We ran r2SCAN+U on Cu$_{2}$NiSnO$_{4}$ (space group P2/m) (temperature: 300) and found that its Γ$_{4ph}$/Γ$_{total}$ of heat-carrying phonons at 300 K (r2SCAN+U, BTE) is 17.7 % and its MFP above which phonons contribute half of κ$_{L}$ at 300 K from the Boltzmann transport equation with r²SCAN+U is 148.7 nm. When the (0001) face of Ge$_{2}$SbO$_{6}$ (space group P$\bar{3}$1m) is calculated with r2SCAN+rVV10, the WF is 4.5 eV. When FeMgO12P3Si (space group R3c) is calculated with r2SCAN+U, the bulk modulus K is 155 GPa. We ran r²SCAN on Ba2SrOs3Ir3B6 (space group I-4m2) and found that its E$_{f}$ is -0.5 eV atom⁻¹. When Tl$_{2}$Pd$_{3}$PtTe$_{6}$ (space group P$\bar{3}$m1) is calculated with r2SCAN+rVV10, the volume is 26 A^3/atom. We ran r²SCAN on MnF3 (space group R-3c) and found that its volume is 14 A^3/atom. Experiment gives MnF3 (C2/c) a volume of 12.55 Å³/atom (diffraction). When the (221) face of Li$_{3}$Al (space group Pm$\bar{3}$m) is calculated with r²SCAN, the WF is 3.0 eV. We ran MS2 on Zn$_{7}$CrSn$_{4}$N$_{12}$ (space group Pmn2$_{1}$) and found that its volume is 13 A^3/atom. When Ti$_{4}$CN$_{2}$ (space group Cmmm) is calculated with isotropic Eliashberg theory in r2SCAN, the isotropic Eliashberg T$_{c}$ (r2SCAN) is 0.0 K. We ran HSE06 on Al$_{5}$C$_{3}$N (space group P6$_{3}$/mmc) and found that its theoretical bandgap energy is 2.3 eV. When Al5C3N (alloy, P63/mmc) is measured, the band gap is 2.2 eV. When Au$_{3}$Hg (space group Pm$\bar{3}$m) is calculated with r²SCAN, the charge-current spin polarization P$_{j}$ (majority spin positive) is 0.00 %, the lowest plasma frequency ω$_{p}$ along any direction is 8.30 eV, the largest plasma energy ħω_p along any direction is 8.30 eV, the ρ$_{0λ}$ is 9.4 10⁻¹⁶ Ω m², the resistivity–mean free path product along the most favorable axis is 9.4 10⁻¹⁶ Ω m² and the resistivity times electron mean free path along the axis where the product is largest is 9.4 10⁻¹⁶ Ω m². When CsPbVO4 (space group P2_12_12_1, orthorhombic) (temperature: 300) is calculated with Boltzmann equation in PET-MAD, on a structure that the potential relaxed and DFT didn't, the average phonon broadening relative to mode frequency at 300 K from the BTE with a machine-learning force field is 12.12 %.